Computed values

HfPt2 in I4/mmm by PET-OMAD-S (machine-learned potential) → lowest optical phonon at the zone centre (negative if imaginary) 94.75 cm⁻¹
pyrite-type PbO2, Sc_Pb, 1 in every 8 substituted by vdW-DF-cx (remark: doubtful: it includes the strain energy of another functional's geometry) → substitution energy -5.7 eV
BaAg2SnS3Se in No. 1, Cl_Se, 1 in every 4 substituted by DFT (PBEsol) → calculated gap between filled and empty levels 0.000 eV, calculated widest gap near the Fermi level 0.534 eV
BaAuAgGe2 (100) in No. 119, 4.6-Å-thick slab by r²SCAN+SOC → density of states within about 0.2 eV of the Fermi level 0.608 states/eV per atom
ZnCuAl4O8 in No. 216 by MACE-MPA-0 (machine-learned potential) → shear modulus (Hill average) 86.44 GPa, Young's modulus (Hill average) 224.1 GPa, highest zone-centre vibration of the computed cell 721.7 cm⁻¹, energy of mixing from ZnAl2O4 and CuAl2O4 in the Fd-3m structure -0.009 meV/atom, Poisson's ratio (Hill average) 0.296, longitudinal speed of sound in a polycrystal 8.214 km/s
4Hb-TaS2, I_S (site 1 of 2), 1 in every 24 substituted by HSE06+D3(BJ) → density of states within about 0.4 eV of the Fermi level 0.420 states/eV per atom
Sn4SbP2 in No. 166 by r2SCAN meta-GGA → volume 25 Å³/atom
SnSi3 in P-4m2, Ga substituting for Sn (site 2 of 2), 1 in 6 by r²SCAN+SOC → substitution energy -0.2 eV
BeCd4Te5 in No. 8, Se_Te (next to 1 Be), 1 in every 15 substituted by HSE06 hybrid DFT → calculated widest gap near the Fermi level 1.718 eV, calculated gap between filled and empty levels 1.718 eV
Ta2MoN3 (110) in No. 26, 8.2-Å-thick slab by optPBE-vdW → density of states within about 0.2 eV of the Fermi level 0.423 states/eV per atom
InGaS3 in P61, Zn substituting for Ga, 1 in 6 by HSE06 hybrid DFT → calculated widest gap near the Fermi level 2.970 eV, calculated gap between filled and empty levels 0.000 eV; vs observed: undoped InGaS3 (P61): band gap = 2.73 eV (imaging spectroscopic ellipsometry)
NbBr2I2 in Immm, Te substituting for I (site 1 of 2), 1 in 16 by HSE06+D3 → lattice constant a 7.611 Å, lattice constant b 8.661 Å, lattice constant c 10.22 Å, mean distance from the doped site to its 2 nearest neighbours 2.669 Å, change in volume per atom -0.093 %
ordered Nb2CSi0.5Sn0.5 in No. 187 by r2SCAN meta-GGA → density of states within about 0.4 eV of the Fermi level 0.452 states/eV per atom
YAlO3 in Pmc21, (010) surface, 11.3 Å film by N12 → ionization energy 5.8 eV
Sc3HfCu2 in No. 123, neutral V_Cu, simulation box of 24 atoms by N12 → density of states within about 0.4 eV of the Fermi level 1.178 states/eV per atom
Ir3Si in No. 140 by r2SCAN meta-GGA → density of states within about 0.4 eV of the Fermi level 0.536 states/eV per atom
ZnN6 in C2, Mo substituting for Zn, 12.5% Mo by HSE06 hybrid DFT (remark: doubtful: differences from other cells or methods may come from unequal k-meshes, smearings or other settings) → largest spin moment on one atom 1.240 μB
Sr3Pt4Al4 in No. 121 by HSE06 hybrid DFT → density of states within about 0.4 eV of the Fermi level 0.361 states/eV per atom
Mg2ZnSi (010) in No. 38, 7.8-Å-thick slab by BLYP → density of states within about 0.2 eV of the Fermi level 0.459 states/eV per atom
Mn2Ga2Si in P-3m1, (0001) surface, 10.0 Å film by DFT (PBEsol) → net moment 0.8 μB/atom
La2FeCoCGe2 (010) in No. 8, 6.0-Å-thick slab by r2SCAN meta-GGA → work function 3.5 eV
In2Te (110) in No. 12, 12.4-Å-thick slab by r2SCAN meta-GGA → work function 4.2 eV
CaS2 in Immm by HSE06 hybrid DFT → shear modulus (Hill average) 15.53 GPa, Young's modulus (Hill average) 42.04 GPa, Poisson's ratio (Hill average) 0.353, longitudinal speed of sound in a polycrystal 5.283 km/s, transverse speed of sound in a polycrystal 2.517 km/s, elastic Debye temperature 294.2 K
MgInAlSe4 in No. 82, Ge_Al, 1 in every 8 substituted by r²SCAN+D3(BJ)-ATM → substitution energy 2.8 eV
Ba3PbO4 in No. 99 by HSE06+D3 → density 7.111 g/cm³, mean distance to the nearest neighbour 2.445 Å, mean distance from Pb to its 4 nearest neighbours 2.379 Å, mean distance from Ba to its 4 nearest neighbours 2.555 Å
B20 PtAl in P213, Mg substituting for Al, 6.25% Mg by DFT (PBEsol) → density of states within about 0.4 eV of the Fermi level 0.282 states/eV per atom
Y5RuCu4 (101) in No. 123, 10.0-Å-thick slab by HSE06 hybrid DFT (remark: doubtful) → density of states within about 0.2 eV of the Fermi level 0.577 states/eV per atom
TaW4 (100) in No. 87, 17.8-Å-thick slab by r2SCAN meta-GGA → surface energy 3.9 J/m2
Y5RhPd4 in No. 123 by DFT (PBEsol) (remark: without LO-TO splitting) → top optical phonon 195 cm-1
alpha-FeSi2, Al_Si, 1 in every 36 substituted by r2SCAN meta-GGA → substitution energy -0.4 eV
NiHfAs2, thin film exposing the (001) face, thickness t ≈ 13 Å (ordered-cell indices) by optB86b-vdW → work function 4.8 eV
Sc2CoAl8 in No. 123, Ti_Sc, 1 in every 8 substituted by DFT (PBEsol) → density of states within about 0.4 eV of the Fermi level 0.342 states/eV per atom